Computed values

indium(III) nitride (space group F-43m), (001) biaxial strain, ε<sub>∥</sub> = -2.4%, ε<sub>⊥</sub> = 0
functional: PBE
lowest Γ-point phonon frequency excluding acoustic modes (imaginary reported as negative): 466.1 1/cm

Li2TaNbO6 (space group R-3), +1.5% biaxial strain in the (0001) plane
functional: PBE
mean atomic volume: 11.1 Å^3/atom

ordered Si<sub>0.5</sub>Ge<sub>2.5</sub>N<sub>4</sub> (space group Pm), under biaxial strain of +3% in the (001) plane
functional: HSE06@PBE
theoretical bandgap: 3.48 eV

ordered In<sub>0.4</sub>Al<sub>0.6</sub>P (space group Imm2), under biaxial strain of +1% in the (100) plane
functional: PET-OMAD-S+D3(BJ) (machine-learned potential)
mean atomic volume: 22.0 Å^3/atom

barium dibromide (space group P-62m), in the BaCl<sub>2</sub> lattice
functional: PET-OMAD-S (machine-learned potential)
elastic stiffness coefficient c<sub>44</sub>: 25.38 GPa

C40 TaSi2 (space group P6222)
functional: RPBE
density of states within about 0.2 eV of the Fermi energy: 0.366 states/eV per atom

Co3Pd3Sb2 (space group P4mm)
functional: PBEsol
density of states within about 0.2 eV of the Fermi energy: 0.735 states/eV per atom
spin polarization near E<sub>F</sub>: -37.52 %
largest on-site spin moment: 1.162 μ_B

ordered Ge<sub>0.2</sub>Si<sub>0.8</sub>C (space group Cm)
functional: PBE
remark: doubtful
CBM effective mass: 0.30 m_e

Rb2KGdCl6 (space group Fm-3m)
functional: PBE+U
largest on-site spin moment: 6.850 μ_B

Ni<sub>3</sub>In<sub>2</sub>Sb<sub>2</sub> (space group C2/m), under biaxial strain of +1.5% in the (001) plane
functional: r²SCAN
mean atomic volume: 18.3 Å^3/atom

CdZn2O3 (space group Cm), +2.25% uniaxial strain along [100]
functional: PBE+D3
theoretical bandgap: 0.35 eV

Mg<sub>3</sub>SnSe<sub>2</sub>Te<sub>2</sub> (space group Pmmm)
functional: r²SCAN
ρ<sub>calc</sub>: 4.958 g/cm3
mean NN distance: 2.872 Å
lattice parameter a: 4.104 Å
lattice constant b: 5.976 Å
cell length c: 8.257 Å
mean distance between the magnesium site and the 6 closest atoms: 2.913 Å

RuPdZnPb (space group P4mm), +0.8% biaxial strain in the (001) plane
functional: PBEsol
lowest Γ-point phonon frequency excluding acoustic modes (imaginary reported as negative): 84.67 1/cm

ZrAg5Sn2 (space group Pmm2), +2% biaxial strain in the (100) plane
functional: r²SCAN
longest Sn–X distance (X = first-shell neighbor): 3.482 Å
strain perpendicular to the (100) plane: -1.722 %

wurtzite Si<sub>0.5</sub>Ge<sub>0.5</sub>, ε_[1-100] = -2%, uniaxial
functional: PBE
mean atomic volume: 21.6 Å^3/atom

NiAgCuIn (space group Pmmm)
functional: vdW-DF-cx
mean atomic volume: 14.7 Å^3/atom

ordered In<sub>0.25</sub>Ga<sub>0.75</sub> (space group P6<sub>3</sub>/mmc)
functional: SCAN
theoretical bandgap: 0.00 eV

ordered AlP<sub>0.75</sub>As<sub>0.25</sub> (space group I-42m)
functional: rSCAN
remark: without LO-TO splitting
highest phonon wavenumber at q = 0 (without LO–TO splitting): 434 1/cm

ScAlIn2O6 (space group R3)
functional: PBE
remark: doubtful
hole eff. mass (directional harmonic avg.): 2.432 m_e

TiSnS<sub>2</sub>Se<sub>2</sub>, isolated sheet
functional: PBE
density of states within about 0.2 eV of the Fermi energy: 0.185 states/eV per atom

Ba2HfS4 (space group I4/mmm)
functional: PBE
mean atomic volume: 27.8 Å^3/atom

Cs<sub>2</sub>VPbBr<sub>6</sub> (space group Fm-3m)
functional: PBEsol
mean atomic volume: 33.9 Å^3/atom

ZrNb<sub>5</sub>N<sub>6</sub> (space group R32), under biaxial strain of +1.5% in the (10-10) plane
functional: PBEsol
mean atomic volume: 10.8 Å^3/atom

ordered Mg<sub>0.25</sub>Cd<sub>0.5</sub>Hg<sub>0.25</sub>Se (space group Pmm2), ε_[010] = -1.5%, uniaxial
functional: GLLB-SC
CBM effective mass: 0.11 m_e

wurtzite gallium(III) phosphide (space group P6<sub>3</sub>mc)
functional: HSE06@PBE
theoretical E<sub>g</sub>^dir: 2.034 eV
experiment: GaP (P63mc): band gap 2.19 eV (nanostructure, film, 10 K, photoluminescence excitation)

SnGe2SiO8 (space group Pm)
functional: PBEsol
hole eff. mass (directional harmonic avg.): 1.345 m_e

Ru<sub>3</sub>Co (space group P-6m2)
functional: PBEsol
mean atomic volume: 12.7 Å^3/atom

CdHgTe2 (space group P3m1)
functional: LDA
mean atomic volume: 33.8 Å^3/atom

Sn<sub>2</sub>Si<sub>4</sub>C<sub>5</sub>Ge (space group Pm), ε_[100] = -2.4%, uniaxial
functional: vdW-DF-cx
density of states within about 0.4 eV of the Fermi energy: 0.095 states/eV per atom

ordered Ta<sub>0.5</sub>Nb<sub>0.5</sub>Co<sub>2</sub> (space group R-3m), ε_[1-100] = -2%, uniaxial
functional: PBEsol
cell length c: 23.10 Å
ρ<sub>calc</sub>: 11.68 g/cm3
mean NN distance: 2.445 Å
shortest bond length from Ta to its first coordination sphere: 2.690 Å
longest Ta–X distance (X = first-shell neighbor): 2.889 Å
average Poisson strain: 0.571 %

CsKH<sub>6</sub>PbO<sub>6</sub> (space group R3)
functional: SevenNet-0 (machine-learned potential)
remark: without LO-TO splitting
highest phonon wavenumber at q = 0 (without LO–TO splitting): 3389 1/cm

magnesium diiodide, isolated sheet, uniaxial strain of +0.8% in the sheet plane, transverse to the shortest primitive vector
functional: vdW-DF-cx
lowest Γ-point phonon frequency excluding acoustic modes (imaginary reported as negative): 62.07 1/cm